Computed values

At the DFT (PBEsol) level, AuCuSn2 (P-3m1) (+3% uniaxial deformation along [0001]) shows a mean density of states in a window of roughly ±0.2 eV centred on EF of 0.334 states/eV per atom, a mean Fermi velocity ⟨vF⟩ of 11.04 10⁵ m/s and a uniaxial tensile stress (negative in compression) of 3.581 GPa.
At the r2SCAN meta-GGA level, wurtzite Si0.5Ge0.5 (P6_3mc) (under biaxial strain of +3.6% in the (0001) plane) shows a lattice strain perpendicular to the (0001) planes of -0.762 %.
At the HSE06@PBE level, arsenic anhydride (Fdd2) (under biaxial strain of -1.2% in the (100) plane) shows a calculated minimum direct band gap of 4.050 eV.
According to SevenNet-0 (machine-learned potential), LaCu2InO4 (C2/m) (under biaxial strain of +2% in the (001) plane) has a lowest zone-center optical phonon frequency (negative if imaginary) of 74.36 cm-1.
At the DFT-LDA level, manganese(II) metavanadate (C2/m) (under 16 GPa) shows a net spin moment of 0.5 μB/atom.
According to DFT-LDA, Ga2Al3As5 (R3m) has a me* of 0.07 m_0.
At the LAK level, SrTi2HfO6 (P4/mmm) shows a mean density of states in a window of roughly ±0.2 eV centred on EF of 0.489 states/eV per atom.
At the PBE+D3(BJ) level, VSnS3Se (P2_1/m) (-1.5% uniaxial deformation along [001]) shows a net spin moment of 0.1 μB/atom.
According to DFT (PBE), a free-standing 2D crystal of moly disulfide has an EA of 4.2 eV.
At the DFT (PBE) level, germanium(IV) oxide (C222_1) (under biaxial strain of -1% in the (001) plane) shows a me* of 0.64 m_0.
At the PW91 level, LaMn4Ga8 (I4/mmm) shows a mean density of states in a window of roughly ±0.4 eV centred on EF of 0.578 states/eV per atom, a spin polarisation in the vicinity of the Fermi level of -17.42 % and a largest on-site spin moment of 2.288 μ_B.
According to DFT-LDA, InBP2 (P-6m2) (remark: doubtful: the cell is unstable against strain in DFT) has a c11 of 139.1 GPa, a c12 of 138.6 GPa, a c13 of 15.89 GPa, a c33 of 17.23 GPa and a c44 of 4.95 GPa.
According to TPSS, a free-standing 2D crystal of ScGe2SbS5 (remark: doubtful) has an ionisation energy of 6.5 eV.
According to DFT (PBE), In2Al3PAs4 (Cm) has an E_f of -0.4 eV atom⁻¹.
At the PBE+D3(BJ) level, orthorhombic silicon(IV) sulfide (under biaxial strain of +2.4% in the (001) plane) (remark: without LO-TO splitting) shows a top zone-centre optical mode of 612 cm-1. In experiments on unstrained SiS2 (bulk chain structure of edge-sharing tetrahedra, Ibam), the highest zone-centre phonon is 630 cm⁻¹ (Raman).
According to PET-MAD-S 1.6 (machine-learned potential), magnesium scandium sulfide thiospinel has an E_f of -2.1 eV atom⁻¹.
At the vdW-DF-C09 level, Cd3AsSb (Pm-3m) shows a mean density of states in a window of roughly ±0.2 eV centred on EF of 0.873 states/eV per atom.
According to optB88-vdW, K3NaSe2O6 (P-3) (remark: doubtful: it includes the strain energy of another functional's geometry) has an E_f of -1.7 eV atom⁻¹.
At the EAM (force field) level, WCo2 (P-3m1) shows a volume of 13 A^3/atom.
At the rev-vdW-DF2 level, ordered InSe0.5S0.5 (P-6m2) shows a volume of 28 A^3/atom.
According to DFT (PBE), B2AsSb (R3m) has an E_f of 0.2 eV atom⁻¹.
At the DFT-LDA level, GeSi3 (P3m1) (+2% biaxial strain in the (10-10) plane, other dimensions held) shows a strain energy per atom of 10.49 meV/atom and a half-trace of the in-plane stress tensor (compression negative) of 4.111 GPa.
According to PET-MAD-S 1.6 (machine-learned potential), La2OSe2 (P2_1/c) (under biaxial strain of +0.8% in the (001) plane) has a volume of 25 A^3/atom.
According to PBE+U, Ag4CrSnO6 (P6_322) has a volume of 14 A^3/atom.